Computed values

Formula; Space group; Case; Functional; Remark; Result; observed
(11-20) 180° domain wall in wurtzite Al0.667Mg0.167Hf0.167N; -; a-plane (armchair) inversion domain boundary, one random occupation of 240 lattice sites; r²SCAN+rVV10; -; "lattice constant a (of a single domain) 3.235 Å; lattice constant c (of a single domain) 5.033 Å"; -
rs-AlN with 25 cation% Be and 25 cation% Sn; -; zero stress, one Al24Be12Sn12N48 special quasirandom structure (SQS); LDA; not checked against measurements; lattice constant a 4.184 Å; -
sulfur-alloyed rutile TiO2 containing 1 S in place of O per 16 formula units; -; stress-free, space group Fmm2, the ideal rutile cell's axes a ≤ b; r²SCAN+rVV10; "not checked against measurements; the rutile cell can't hold a distortion that may lower it"; "lattice constant a 4.639 Å; lattice constant b 4.639 Å; lattice constant c 2.965 Å; volume per formula unit 31.89 Å³; largest deviation of a cell angle from 90° 1.7 degrees"; -
rock-salt MgO with 4 Be for Mg in 16 formula units; -; one quasi-random cell, (001) film clamped to the lattice of TiN, space group P1, pseudocubic axes a ≤ b; r²SCAN+rVV10; "not checked against measurements; the film keeps a shear from its dopants' order"; "lattice constant a 4.210 Å; lattice constant b 4.219 Å; lattice constant c 4.131 Å"; -
zinc blende GaN with Li on 12.5% of the cation sites and Si on 25% of the cation sites; -; stress-free, one quasi-random Ga30Si12Li6N48 cell; r²SCAN; not checked against measurements; lattice constant a 4.410 Å; -
Li+Y co-substituted ZnO in the zinc blende structure (cation site fractions: Li 4.17%, Y 4.17%); -; zero stress, one Zn44Li2Y2O48 special quasirandom structure (SQS); r²SCAN; not checked against measurements; lattice constant a 4.574 Å; -
TiO2:Al (rutile, 2 Al_Ti + 1 V_O in 8 f.u.); -; most stable of the arrangements considered, (101) epilayer, 50% of the pseudomorphic strain on MoO2, symmetry P1, ideal rutile lattice directions; r²SCAN+rVV10; "not checked against measurements; the film keeps a shear from its dopants' order"; "lattice constant a 4.563 Å; lattice constant b 4.692 Å; lattice constant c 2.933 Å"; -
anatase TiO2 with 1 Bi for Ti and 1 F for O in 16 formula units; -; lowest arrangement found, stress-free, space group P1, the ideal anatase cell's axes a ≤ b; r²SCAN+rVV10; "not checked against measurements; functionals give different space groups"; "lattice constant a 3.781 Å; lattice constant b 3.802 Å; lattice constant c 9.850 Å; volume per formula unit 35.41 Å³; largest deviation of a cell angle from 90° 0.2 degrees"; -
rs-AlN with 4.17 cation% In and 4.17 cation% Y; -; zero stress, one Al44In2Y2N48 special quasirandom structure (SQS); r²SCAN; not checked against measurements; lattice constant a 4.121 Å; -
rs-AlN with 4.17 cation% B and 4.17 cation% Y; -; zero stress, one Al44B2Y2N48 special quasirandom structure (SQS); PBEsol; not checked against measurements; lattice constant a 4.100 Å; -
Ge4La3Rh4; Immm; c > b > a; r²SCAN; -; "lattice constant a 4.192 Å; lattice constant b 4.244 Å; lattice constant c 25.364 Å"; a = 4.175, b = 4.241, c = 25.234 Å (X-ray diffraction, on the paper's own axes)
(Mg, Hf) co-doped layered hexagonal AlN with 16.7% Mg and 16.7% Hf on the cation sites, layers held flat; -; in-plane lattice fixed to that of wurtzite (0001) at -3% biaxial strain, one Al32Mg8Hf8N48 special quasirandom structure; r²SCAN; not checked against measurements; "lattice constant a 3.142 Å; lattice constant c 4.749 Å"; -
La-doped zinc-blende ZnO (8.33% of cation sites) with 4.17% compensating cation vacancies; -; zero stress, one Zn42La4O48 special quasirandom structure (SQS); PBEsol; not checked against measurements; lattice constant a 4.595 Å; -
rutile TiO2 with 4 P_Ti + 1 V_Ti per 16 f.u.; -; energetically most favorable arrangement found, stress-free (P1), referred to the ideal rutile cell with a ≤ b; PBEsol; "not checked against measurements; the rutile cell can't hold a distortion that may lower it"; "lattice constant a 4.734 Å; lattice constant b 4.968 Å; lattice constant c 2.882 Å; volume per formula unit 33.62 Å³; largest deviation of a cell angle from 90° 6.8 degrees"; -
Y/H co-substituted polar orthorhombic ZrO2, Y at 3.12% of the cation sublattice and H at 1.56% of the anion sublattice; -; zero stress, one Zr31YO63H special quasirandom structure (SQS); HSE06; not checked against measurements; "lattice constant a 5.271 Å; lattice constant b 5.064 Å; lattice constant c 5.093 Å"; -
zinc blende ZnS; -; cell relaxed to zero stress; LDA; -; lattice constant a 5.297 Å; -
(Be, Hf) co-doped layered hexagonal GaN with 25% Be and 25% Hf on the cation sites, layers held flat; -; zero stress, one Ga24Be12Hf12N48 special quasirandom structure (SQS); LDA; not checked against measurements; "lattice constant a 3.292 Å; lattice constant c 4.621 Å"; -
anatase-type TiO2–SiO2 superlattice with (100) stacking; -; 3 and 1 cation planes in turn, stress-free, space group Pmma, the ideal anatase cell's axes; LDA; not checked against measurements; "lattice constant a 3.664 Å; lattice constant b 3.696 Å; lattice constant c 9.230 Å; volume per formula unit 31.25 Å³"; -
rs-GaN with 8.33 cation% Li and 16.7 cation% Zr; -; zero stress, one Ga36Zr8Li4N48 special quasirandom structure (SQS); r²SCAN; not checked against measurements; lattice constant a 4.322 Å; -
NaCl-type MgO supercell (16 f.u.) with 2 Zr and 4 Li substituting for Mg; -; lowest-energy config. found, stress = 0, SG C2/m, pseudocubic a ≤ b ≤ c; PBEsol; not checked against measurements; "lattice constant a 4.254 Å; lattice constant b 4.257 Å; lattice constant c 4.257 Å; volume per formula unit 19.28 Å³; largest deviation of a cell angle from 90° 0.2 degrees"; -
h-BN-like AlN with 6.25% Hf and 2.08% compensating vacancies on the cation sublattice, constrained to be planar; -; in-plane lattice fixed to that of wurtzite (0001) at +1% biaxial strain, one Al44Hf3N48 special quasirandom structure; PBEsol; not checked against measurements; "lattice constant a 3.179 Å; lattice constant c 4.423 Å"; -
rocksalt SrO/BaO (111) superlattice; -; stress-free R-3m phase, 3/1 cation-plane repeat, referred to the pseudocubic cell with a ≤ b ≤ c; LDA; not checked against measurements; "lattice constant a 5.161 Å; lattice constant b 5.161 Å; lattice constant c 5.161 Å; volume per formula unit 34.37 Å³; largest deviation of a cell angle from 90° 0.2 degrees"; -
Zn-Sn co-doped wurtzite GaN with 25% Zn and 25% Sn on the cation sites; -; zero stress, one Ga24Zn12Sn12N48 special quasirandom structure (SQS); HSE06; not checked against measurements; "lattice constant a 3.285 Å; lattice constant c 5.320 Å"; -
perovskite cell of 8 SrTiO3 units with 4 of its strontium atoms replaced by lead; -; one special quasirandom structure relaxed to zero stress, space group P42mc, pseudocubic a ≤ b ≤ c; r²SCAN+rVV10; not checked against measurements; "lattice constant a 3.897 Å; lattice constant b 3.897 Å; lattice constant c 4.005 Å; volume per formula unit 60.82 Å³; mean bond angle at the anions that join octahedra 169.8 degrees"; -